Calculated properties

Q: What does DFT-PBEsol give for BaSrZr2O6 (space group Amm2) (+1.2% uniaxial strain along [001])?
A: The strain energy is 1.213 meV per atom and the uniaxial stress (+ tensile, − compressive) is 2.271 GPa.

Q: What does DFT-PBE give for Mn3Fe3Sn2 (space group P-6m2) (-1.5% biaxial strain in the (0001) plane)?
A: The volume is 13.6 Å^3/atom.

Task: estimate the WC result for wurtzite SiGe (space group P63mc).
Answer: formation energy 0.03 eV atom⁻¹

Q: What does DFT-PBE give for Fe2WB3 (space group #63)?
A: The computed band gap Eg is 0.00 eV.

Q: What does DFT-PBEsol give for Ca4Cl5F3 (space group #215) (remark: doubtful)?
A: The hole effective mass (harmonic mean over directions) is 0.993 m₀.

Task: estimate the DFT-PBE result for marcasite-type RuAs2 (space group #58) (+1.5% [010] uniaxial strain, lateral dimensions fixed) (remark: without LO-TO splitting).
Answer: highest optical phonon frequency at Γ 284 1/cm

Task: estimate the DFT-PBEsol result for Cu3Au-type Cu3Pd ((001) in-plane biaxial strain of -2%).
Answer: min. optical phonon freq. at Γ (imag. as negative) 148.5 1/cm

Q: What does DFT (LDA) give for Ti4CaSrSn2O12 (space group #139)?
A: The volume is 11.4 Å^3/atom.

Q: What does Stillinger-Weber (force field) give for 18R-ZnS (space group R3m) (+0.5% biaxial strain in the (0001) plane)?
A: The volume is 19.8 Å^3/atom.
As measured, unstrained ZnS (10-layer polytype, P63mc) has a volume of 19.76 Å³/atom (diffraction).

Q: What does DFT-PBE give for Nb2TiCN2 (space group #107) (uniaxially strained by +0.8% along [001])?
A: The average transverse strain is -0.124 %.

Q: What does DFT-PBE give for LaAu3SiAl (space group #10)?
A: The density of states within about 0.2 eV of the Fermi energy is 0.387 states/eV per atom.

Q: What does vdW-DF-cx give for Ti2SrBaO6 (space group #6) ((100) in-plane biaxial strain of +0.8%)?
A: The electron effective mass m* is 0.60 m₀.

Q: What does DFT-PBEsol give for AlCo2IrTi2 (space group #38) ((100) in-plane biaxial strain of +0.75%)?
A: The unit-cell edge length a is 3.827 angstrom, the lattice parameter b is 3.791 angstrom, the c-axis length is 10.92 angstrom, the ρ_calc is 9.072 g/cm3, the average nearest-neighbor distance ⟨dNN⟩ is 2.527 angstrom and the distance from aluminum to the closest atom in its first coordination shell is 2.574 angstrom.

Task: estimate the DFT-PBEsol result for SnHfO4 (space group #18).
Answer: formation energy -2.69 eV atom⁻¹

Task: estimate the DFT-PBEsol result for Pt3Pd3FeMn (space group #38).
Answer: ρ_calc 14.76 g/cm3, average nearest-neighbor distance ⟨dNN⟩ 2.707 angstrom, unit-cell edge length a 3.856 angstrom, lattice parameter b 7.692 angstrom, c-axis length 7.702 angstrom and avg. NN distance at the Pt site (12 neighbors) 2.722 angstrom

Q: What does DFT-PBE give for a two-dimensional structure of HfNBr (+1% in-plane biaxial strain)?
A: The ionization potential (IP) is 6.13 eV.